DFT results

[rev-vdW-DF2] W2S3Te (P3m1, #156), neutral W-site vacancy (next to 6 S), calculated in a cell of 24 atoms: mean outward displacement of first-shell atoms from the defect site = 0.037 angstrom, maximum change in position of a host atom = 0.090 angstrom
[DFT-LDA] K3Sb (P63/mmc), (0001) surface, 21.4 Å film: VBM depth below vacuum = 2.6 eV; vs observed: K3Sb (phase not stated): ionisation energy 2.6 eV (film, photoelectric threshold energy, photoemission threshold)
[optB86b-vdW] titanium platinum palladium silicide Ti2PtPdSi2 (Pmn2_1, #31), (100) surface plane, slab thickness = 3.8 Å: E_vac − E_F = 4.7 eV
[r2SCAN+rVV10] Al5BN6 (P-62m, #189): theoretical electronic band gap = 2.7 eV
[DFT (PBE)] beryllium zinc sulfide BeZnS2 (P3m1, #156), neutral antisite Be on the S sublattice (next to 3 Be and 1 Zn), 36-atom simulation cell, -3% equibiaxial strain parallel to (0001): mean outward displacement of first-shell atoms from the defect site = 0.113 angstrom, maximum change in position of a host atom = 0.207 angstrom
[r2SCAN meta-GGA] lanthanum iridium silicide LaIrSi3 (I4mm, #107), (100) surface plane, slab thickness = 8.5 Å: DOS near E_F (about ±0.2 eV) = 0.442 states/eV per atom
[DFT (PBEsol)] MnFe3 (P-6m2): theoretical electronic band gap = 0.0 eV
[DFT (PBE)] InAlAsSb (R3m, #160): lattice parameter along the a axis = 3.934 angstrom, c-axis lattice parameter = 21.38 angstrom, theoretical density = 5.883 g/cm^3, ⟨d_NN⟩ = 2.768 angstrom, shortest interatomic contact = 2.602 angstrom
[rev-vdW-DF2] GeSb2Te4 (R3m), sheet, 1 layer (remark: doubtful): VBM depth below vacuum = 5.3 eV
[MACE-MPA-0+D3(BJ) (machine-learned potential)] beta-BiI, Se-on-I substitution (site 2 of 2), 1 out of 12: substitution energy E_sub = 0.6 eV
[PET-OMAD-S (machine-learned potential)] sodium yttrium zinc nitride NaYZnN2 (I4mm, #107) (remark: without LO-TO splitting): highest-frequency Γ mode without LO–TO splitting = 792 cm-1
[DFT-LDA] Mn2Fe3 intermetallic (C2/m, #12), (100) surface plane, slab thickness = 6.9 Å (remark: doubtful): ⟨d_NN⟩ = 2.276 angstrom, z_max − z_min of the slab's atomic positions = 5.925 angstrom, shortest interatomic contact = 2.248 angstrom
[r2SCAN+D3(BJ)-ATM] GeSi2C2Sn (P3m1), (11-20) surface, 5.3 Å film: γ_surf = 1.3 J/m2
[PBE+D3(BJ)] alpha-CdSO4 (Pmn2_1, #31), In-on-Cd substitution, 1 out of 4 (remark: doubtful): total spin moment per cell = 0.330 Bohr magnetons, maximum site-projected spin moment = 0.258 Bohr magnetons
[HSE06 hybrid DFT] chalcopyrite BeSiN2 (I-42d), (110) surface, 5.8 Å film: theoretical electronic band gap = 4.3 eV
[DFT (PBEsol)] AuCuSn2 (P-3m1), (11-20) surface, 4.2 Å film: E_vac − E_F = 4.5 eV
[DFT-LDA] calcium magnesium fluoride Ca3MgF8 (Pm-3m, #221) (remark: doubtful: the cell and its end members may not have kept one structure): ΔE_mix vs. Fm-3m CaF2 and Fm-3m MgF2 = 26.80 meV/atom
[DFT (PBE)] Ag2In2SeS3 (C2): E_f = -0.4 eV per atom
[TPSS] Hf2ZrCN2 (I4mm, #107): DOS near E_F (about ±0.4 eV) = 0.244 states/eV per atom
[r2SCAN+rVV10] GaAl2BN4 (Pm, #6), neutral N-site vacancy (next to 4 Al), calculated in a cell of 32 atoms: mean outward displacement of first-shell atoms from the defect site = -0.005 angstrom, maximum change in position of a host atom = 0.102 angstrom
[r2SCAN meta-GGA] potassium lithium arsenide K2LiAs (Cmcm, #63): theoretical electronic band gap = 1.1 eV
[DFT (PBEsol)] FePtGa2 (P4/mmm), (110) surface, 8.4 Å film (remark: doubtful): DOS near E_F (about ±0.2 eV) = 0.837 states/eV per atom
[PBE+D4] AgCuIn4 intermetallic (I422, #97), neutral Ag-site vacancy, calculated in a cell of 24 atoms: DOS near E_F (about ±0.4 eV) = 0.403 states/eV per atom
[optB86b-vdW] SnSSe (P6_3mc, #186): theoretical electronic band gap = 0.5 eV; vs observed: SnSSe (alloy, P-3m1): band gap 1.59 eV (nanostructure, diffuse reflectance)